Experimentally, Y2O3 (Ia-3) has a band gap of 5.6 eV (approximate value). yttrium(III) oxide (space group P6/mmm) was studied in GW (G0W0 from PBE), where its calculated lowest direct band-gap energy E_dir equals 3.882 eV. Li2AgAu (space group Fm-3m) was studied in PET-OMat-S (machine-learned potential), where its average volume per atom equals 15.6 Å^3/atom. Within PBEsol, Mg2STe (space group P3m1) is found to have a Hill shear modulus of 13.69 GPa, an E_Hill of 37.19 GPa, a C11 of 64.91 GPa, a C12 of 36.23 GPa and a C13 of 31.85 GPa. Within r2SCAN, Pt2Si3 (space group P63/mmc) is found to have an average volume per atom of 15.9 Å^3/atom. SrCa4Ni17As8 (space group Amm2) was studied in PBE, where its lattice parameter a equals 4.015 angstrom, its cell parameter along the b axis equals 25.02 angstrom and its cell parameter along the c axis equals 9.140 angstrom. Within PBE, MgCuOS (space group Pmmm) is found to have a formation energy from the elements of -0.76 eV atom⁻¹. Within PET-MAD-S 1.6+D3(BJ) (machine-learned potential), HfSnCl8 (space group P2) (-1.5% [100] uniaxial strain) is found to have an elastic strain energy of 0.702 meV/atom and a uniaxial stress σ (positive in tension) of -0.563 GPa. Experiment gives Na4FeO3 (Cc) a volume of 14.99 Å³/atom (diffraction). Na4FeO3 (space group Cc) (without spin polarization) was studied in r2SCAN, where its average volume per atom equals 14.3 Å^3/atom.